Simulation summary

compound  symmetry  case  functional  remark  result  measured
CdI2-type magnesium iodide  P-3m1  nanosheet, 3 layers  DFT-LDA  -  ionization potential (IP) 6.59 eV  -
NaLiTa2O6  R3  -  GGA-PBE  -  mean atomic volume 11.7 A^3/atom  -
rock-salt BaO  Fm-3m  (001) surface, 8.2 Å film  SCAN  -  ionization potential (IP) 3.21 eV  BaO (Fm-3m): ionisation energy 5 eV (photoemission threshold)
HfZrCN  R3m  neutral hafnium-on-zirconium antisite (Hf_Zr), 28-atom cell  GGA-PBE  -  average outward breathing displacement of the defect's nearest neighbours -0.022 Å; largest host-atom relaxation distance 0.028 Å  -
Ru3Ni  Pmmm  (110) surface, 8.6 Å film  GGA-PBEsol  -  work function 5.21 eV  -
Cd2ZnTe3  I-4m2  copper substituting for zinc (Cu_Zn), 1 in 5  PBE0  doubtful  net magnetic moment of the simulation cell (spin only) 1 μ_B  -
CoNiGeSi  P21  (100)-oriented surface, 9.1 Å film  MACE-MPA-0 (machine-learned potential)  -  surface formation energy 1.02 J/m2  -
TaMo2  Fmmm  (100)-oriented surface, 9.5 Å film  MACE-MPA-0 (machine-learned potential)  -  surface formation energy 3.37 J/m2  -
MgO  -  (110) film, about 10 Å thick  HSE06@PBE  -  theoretical lowest direct band-gap energy E_dir 3.679 eV  -
ordered CdS0.2Se0.8  R3m  aluminum substituting for cadmium (Al_Cd) (site 1 of 5), 20% Al  GGA-PBEsol  -  theoretical occupied-unoccupied gap 0.000 eV  -
LiPd2Sn  Fm-3m  (110)-oriented surface, 4.5 Å film  PET-OMAD-S (machine-learned potential)  -  surface formation energy 0.95 J/m2  -
Ga2Te2S  Cc  -  GGA-PBE  doubtful  directional harmonic mean hole mass ⟨1/m_h*⟩⁻¹ 0.814 m₀  -
rock-salt calcium telluride  -  neutral calcium vacancy defect (Vac_Ca), 32-atom cell  GGA-PBEsol  -  theoretical width of the largest electronic gap close to E_F 1.449 eV; theoretical occupied-unoccupied gap 0.000 eV  undoped CaTe (Fm-3m): optical gap 4.1 eV
AuSn2  Fm-3m  (111)-oriented surface, 11.6 Å film  DFT-LDA  doubtful: it includes the strain energy of another functional's geometry  surface formation energy 0.55 J/m2  -
Ga3As2Sb  Imm2  (010) surface, 18.5 Å film  GGA-PBEsol  -  theoretical energy band gap 0.48 eV  -
rock-salt lanthanum monoselenide  -  neutral nitrogen interstitial (N_i), 32-atom cell, La-rich  rev-vdW-DF2  doubtful: it includes the strain energy of another functional's geometry  formation energy E_f -0.96 eV  -
EuZn2P2  P-3m1  -  GGA-PBEsol  -  a-axis lattice constant 4.019 Å; c 6.724 Å; calculated density 6.086 g/cm³; mean nearest-neighbour (NN) spacing 2.516 Å; average bond length from P to its 4 closest atoms 2.434 Å  a = 4.086, c = 7.006 Å (single crystal, 293 K, single-crystal XRD)
WMo2Ge4Si2  C2/m  (001)-oriented surface, 18.7 Å film  GGA-PBEsol  -  surface formation energy 1.67 J/m2  -
WP  -  (100) film, about 9 Å thick, with C for the outermost P  PW91  -  work function 5.04 eV  -
GaAlSb2  R3m  (11-20) surface, 10.9 Å film  GGA-PBEsol  -  surface formation energy 0.61 J/m2  -
MoVS2Se2  P3m1  neutral molybdenum vacancy defect (Va_Mo), 24-atom cell, from the pure elements  DFT-LDA  doubtful: it includes the strain energy of another functional's geometry  formation energy E_f 5.95 eV  -
Ge3Si3C  Cm  -  PBE+D3  -  DOS near E_F (about ±0.4 eV) 0.067 states/eV per atom  -
ZrCuSi2  P4/nmm  (100)-oriented surface, 7.4 Å film  GGA-PBEsol  -  mean nearest-neighbour (NN) spacing 2.445 Å; z_max − z_min of the slab's atomic positions 5.699 Å; shortest nearest-neighbor distance 2.253 Å  -
Pt2Sn3  P63/mmc  neutral nitrogen interstitial (N_i), 30-atom cell  GGA-PBEsol  -  largest host-atom relaxation distance 0.300 Å  -
Mg2SiGeO6  Cm  -  GGA-PBEsol  -  mean atomic volume 9.7 A^3/atom  -
LaMn2Ge2  I4/mmm  -  GGA-PBE  -  DOS near E_F (about ±0.2 eV) 0.673 states/eV per atom; electron spin polarization in an energy window around E_F -34.13 %; maximum local spin moment 2.206 μ_B  ordered moment 3 μB (for Mn, 2 K, neutron diffraction)
RuCuAl2  P4/mmm  (110)-oriented surface, 6.5 Å film  GGA-PBE  -  work function 4.69 eV  -
Sn3S3Te2Se  -  nanosheet  GGA-PBE  doubtful  electron affinity 5.68 eV  -
Ga2BAl3N6  P31m  -  r²SCAN  -  conduction-band effective mass 0.30 m₀  -
ordered Sn0.5Ge0.5  P63/mmc  -  GGA-PBEsol  -  mean atomic volume 23.4 A^3/atom  -
TiMoN2  P-3m1  -  GGA-PBE  -  mean atomic volume 9.9 A^3/atom  -
NbW2CN2  Cm  -  GGA-PBEsol  -  DOS near E_F (about ±0.4 eV) 0.272 states/eV per atom  -